Computed values

Q: What does r2SCAN give for TlNb2Ta9 (space group P4/nmm, No. 129) (no spin)?
A: The average volume per atom is 18.8 Å^3/atom.

Q: What does r2SCAN give for Al2HgLi2S5 (space group C2, No. 5)?
A: The crystal density is 3.42 g/cm^3, the E_hull (compound itself excluded from the hull) is 32 meV per atom and the cohesion energy is 3.75 eV per atom.

In the lab, PbO (P4/nmm) shows a volume of 19.68 Å³/atom (77 K, diffraction).
Task: estimate the r2SCAN+rVV10 result for lead(II) oxide (space group Aem2, No. 39).
Answer: average volume per atom 19.0 Å^3/atom

Q: What does HSE06 give for Al2Sr2S5 (space group C2/c, No. 15)?
A: The calculated minimum direct band gap is 4.49 eV, the calculated energy gap including spin-orbit interaction is 4.42 eV, the crystal density is 2.97 g/cm^3 and the E_hull (compound itself excluded from the hull) is 39 meV per atom.

Task: estimate the r2SCAN+rVV10 result for SnHgCs2S4 (space group C2/m, No. 12).
Answer: magnetization M 0.00 μ_B/atom

Q: What does r2SCAN give for the (101) surface of Cu3AsSe2S2 (space group C2)?
A: The workfunction is 5.43 eV.

Task: estimate the r2SCAN+rVV10 result for SnCuNaTe2 (space group Pnma, No. 62).
Answer: crystal density 5.61 g/cm^3, E_hull (compound itself excluded from the hull) 52 meV per atom and cohesion energy 3.16 eV per atom

Q: What does r2SCAN+rVV10 give for the (113) surface of Bi4O4Se3 (space group Amm2)?
A: The specific surface energy is 0.58 J m-2.

Task: estimate the r2SCAN result for CdK2GeO4 (space group I-42m, No. 121).
Answer: average volume per atom 17.1 Å^3/atom

Experiment gives MgSb2O6 (P42/mnm) a formation enthalpy of -1733 kJ/mol, or -1.996 eV per atom (at 298 K, from the Gibbs energy and entropy).
Task: estimate the r2SCAN+rVV10 result for trirutile magnesium antimonate.
Answer: E_form -2.02 eV per atom

Task: estimate the r2SCAN result for SrRu2Ge2 (space group I4/mmm).
Answer: average volume per atom 19.3 Å^3/atom

Task: estimate the r2SCAN result for Fe2NiAsTe2 (space group P21/m, No. 11).
Answer: bulk modulus K 17 GPa

Task: estimate the r2SCAN result for Al2Ga2Ru3 (space group I4/mmm, No. 139).
Answer: shear modulus G 104 GPa and Young modulus 266 GPa

Task: estimate the rev-vdW-DF2 result for SrH2S4 (space group P21/c, No. 14).
Answer: crystal density 2.66 g/cm^3

Q: What does r2SCAN+rVV10 give for the (31-42) face of skutterudite Ir2Sn3Te3?
A: The specific surface energy is 1.18 J m-2.

Q: What does r2SCAN give for a neutral gallium monovacancy in ordered Cs2Li2CuGaSe2.5S1.5 (space group P2, No. 3)?
A: The total magnetic moment change ΔM upon vacancy formation is 3 μ_B.

Q: What does PBEsol give for the (101) face of BiNiSr2 (space group Pnma, No. 62)?
A: The workfunction is 3.12 eV.

Task: estimate the r2SCAN result for MoW2ZrScC5 (space group Pm, No. 6).
Answer: average volume per atom 11.1 Å^3/atom

Q: What does r2SCAN give for the (100) face of Sc2CO (space group I41/amd, No. 141) (remark: on (100), with the saddle 0.20 eV below the gas)?
A: The kinetic barrier to dissociative adsorption of NH3 gas with the r2SCAN meta-GGA is 0.00 eV.

Q: What does r2SCAN give for the (210) face of sodium lanthanum titanate (space group Pmn21, No. 31)?
A: The specific surface energy is 1.13 J m-2.

Q: What does band alignment in G0W0 (on r2SCAN's bands) give for the (100) face of GaNdSrO4 (space group Pna21, No. 33) (against: CdTe) (remark: 4f levels left out)?
A: The E_CBM − E_CBM(CdTe) at the G₀W₀ level is 4.78 eV, the G0W0 hole injection barrier from CdTe is -0.41 eV and the lower of the electron and hole barriers from CdTe (G0W0) is -0.41 eV.

Q: What does r2SCAN+rVV10 give for sulvanite-type copper tantalum telluride?
A: The crystal density is 7.13 g/cm^3, the E_hull (compound itself excluded from the hull) is -70 meV per atom and the cohesion energy is 4.14 eV per atom.

As measured, ZnAl2Se4 (I-4) has a volume of 23.58 Å³/atom (diffraction).
Q: What does r2SCAN+rVV10 give for defect chalcopyrite zinc aluminum selenide?
A: The average volume per atom is 23.8 Å^3/atom.

Q: What does r2SCAN give for TlPd2O4 (space group I41/a)?
A: The shear modulus G is 55 GPa and the Young modulus is 146 GPa.